Calculated properties

With DFT (r2SCAN), we obtain for a (0 1 0)-oriented AlCu3Ti2 surface [Cmmm] (19.0 Å thick layer) a mean nearest-neighbour distance of 2.548 angstrom, an extent of the slab's atomic coordinates along the surface normal of 17.20 angstrom and a shortest interatomic distance of 2.466 angstrom.
Calculations on a (11-20)-oriented Ti2Hf2C3N surface [R-3m] (4.7 Å thick layer) with MACE-MPA-0 (machine-learned potential) yield a specific surface energy of 3.1 J/m2.
Calculations on GaZn2PtSc4 [R-3m] with hybrid DFT (HSE06) yield a N(E) within ~0.4 eV of E_F of 0.389 states/eV per atom.
With hybrid DFT (HSE06), we obtain for ScFe4As2 [P42/mnm] (remark: doubtful: it includes the strain energy of another functional's geometry) a formation energy per atom of -0.3 eV atom⁻¹.
With MACE-MPA-0 (machine-learned potential), we obtain for AlZn3Y4 [R-3m] a formation energy per atom of -0.4 eV atom⁻¹.
With PBEsol+DMFT, we obtain for a nickel substitutional on calcium in K2NiF4-type dicalcium silicate (with 10% nickel) a maximum dynamically screened moment of a d shell in the paramagnetic state of 1.922 μ_B and a largest instantaneous d-shell magnetic moment of 1.942 μ_B.
Calculations on a two-dimensional (2D) nanosheet of InSe3 [P1] (1-layer-thick film) with optB88-vdW (remark: doubtful) yield an ionization potential (IP) of 5.1 eV.
With SOGGA, we obtain for cubic Laves phase Al2Tm a N(E) within ~0.4 eV of E_F of 2.752 states/eV per atom, a DOS spin polarization near E_F of -79.73 % and a highest spin magnetic moment among all atomic sites of 1.328 μ_B.
Calculations on a (0 1 0)-oriented InNiMg surface [Pnma] (10.7 Å thick layer) with DFT (PBEsol) yield a calculated energy band gap of 0.0 eV.
Calculations on a neutral arsenic interstitial in GaIn7As5Sb3 [R3m] (supercell of 48 atoms) with PBE0 yield a calculated electronic gap between occupied and empty levels of 0.000 eV.
With DFT (r2SCAN), we obtain for orthorhombic inverse perovskite Sr3SiO an a-axis lattice constant of 7.144 angstrom, a lattice constant b of 10.09 angstrom and a lattice parameter c of 7.123 angstrom. As measured, Sr3SiO (Pnma) has a = 7.117 Å (structure determination, on the paper's own axes).
Calculations on a neutral iodine-site vacancy in Li3ClI2 [Imm2] (supercell of 30 atoms) with AM05 yield a net spin magnetization integrated over the cell of 1 μ_B and a highest spin magnetic moment among all atomic sites of 0.028 μ_B.